Calculated properties

Q: What does DFT-PBEsol give for chalcopyrite CuBS₂ (+1% (001) biaxial strain)?
A: The volume is 13.8 Å3/atom.

Task: estimate the DFT-PBE result for Co₂Cu₃Al₅ [P4/mmm].
Answer: volume 12.7 Å3/atom

Q: What does DFT-r2SCAN give for cubic zirconium(IV) oxide?
A: The volume is 11.0 Å3/atom.
In the lab, it shows a volume of 10.99 Å³/atom (diffraction).

Task: estimate the DFT (LDA) result for NbMoSe3Te [P3m1].
Answer: volume 21.4 Å3/atom

Task: estimate the r2SCAN+D3(BJ) result for CdSn₂ZnO₄ [Pmm2] (under 9 GPa).
Answer: volume 13.9 Å3/atom

Task: estimate the DFT-PBEsol result for Pb₂NbSnO₆ [I4/m].
Answer: volume 13.7 Å3/atom

Q: What does PBE+D3(BJ) give for ordered GaSe₀.₁₂₅S₀.₈₇₅ [P3m1] (under 0.5 GPa)?
A: The volume is 21.5 Å3/atom.

Q: What does Stillinger-Weber (force field) give for ZnHgSSe [R3m] (+1% biaxial strain in the (0001) plane)?
A: The volume is 24.3 Å3/atom.